We ran r²SCAN on the orthorhombic B1 Mo1 (210) surface (Pnma) and found that its surface energy is 2.5 J/m2. We ran r2SCAN+rVV10 on tetragonal Al2 Mg1 Te4 (I-42m) and found that its density is 4.37 g/cm³, its energy above competing phases is 17 meV/atom and its cohesive energy is 3.43 eV/atom. We ran r²SCAN on hexagonal B6 Sc1 Ti2 (P6/mmm) (spin-orbit: if heavy) and found that its resistivity at 300 K of a square wire 8 nm wide in r2SCAN, with any correction for spin-orbit coupling is 20.6 μΩ cm. Experimentally, SnSe (alpha-SnSe, GeS type, orthorhombic Pnma) has a bulk modulus of 31.1 GPa (synchrotron powder XRD in DAC). We ran GGA-PBEsol on π-SnSe and found that its bulk modulus is 32 GPa. We ran r2SCAN+rVV10 on tetragonal O8 Sb4 Zr1 (P-4b2) and found that its magnetic moment is 0.0 μB/atom. We ran r²SCAN on monoclinic O6 Si1 Zn4 (P21) and found that its largest longitudinal piezoelectric stress coefficient is 0.99 C/m², its largest longitudinal piezoelectric strain coefficient is 9.8 pC/N, its largest longitudinal piezoelectric voltage coefficient is 122.7 mV m/N, its largest piezoelectric shear coefficient is 14.5 pC/N, its hydrostatic piezoelectric coefficient is 1.3 pC/N and its largest coupling of a longitudinal thickness vibration is 8.0 %. We ran r2SCAN, of the electrons alone, at long wavelengths on Y3Sn2SbTe8 (C2/m) and found that its birefringence is 0.255 and its refractive index is 3.475. When Cs4GaAlBi4 (Pnma) (temperature: 300) is calculated with Boltzmann equation in PET-MAD, on a structure that the potential relaxed and DFT didn't, the share of the lattice thermal conductivity that is tunnelling between modes at 300 K by the Boltzmann equation in a learned potential is 27.74 %, the share of the heat-carrying phonons' scattering that is by four-phonon collisions at 300 K by the Boltzmann equation in a learned potential is 16.7 %, the free path beyond which half of the heat is carried at 300 K by the Boltzmann equation in a learned potential is 10.6 nm, the lattice thermal conductivity along a at 300 K by the Boltzmann equation in a learned potential is 0.19 W/(m K), the lattice thermal conductivity along b at 300 K by the Boltzmann equation in a learned potential is 0.20 W/(m K) and the lattice thermal conductivity along c at 300 K by the Boltzmann equation in a learned potential is 0.24 W/(m K).